We ran DFT (r2SCAN) on LiRhAl2 (Cmme, orthorhombic) and found that its V/N is 14 Å³/atom. When LiRhAl2 (Fm-3m) is measured, the volume is 13.35 Å³/atom (diffraction).
We ran r2SCAN+rVV10 on Ag2ScInS4 (I-4, tetragonal) and found that its V/N is 24 Å³/atom.
When CoIr7Au (P-3m1) is calculated with DFT (r2SCAN), the V/N is 14 Å³/atom.
We ran r2SCAN+rVV10 on Sc4Se5S (F222) and found that its V/N is 23 Å³/atom.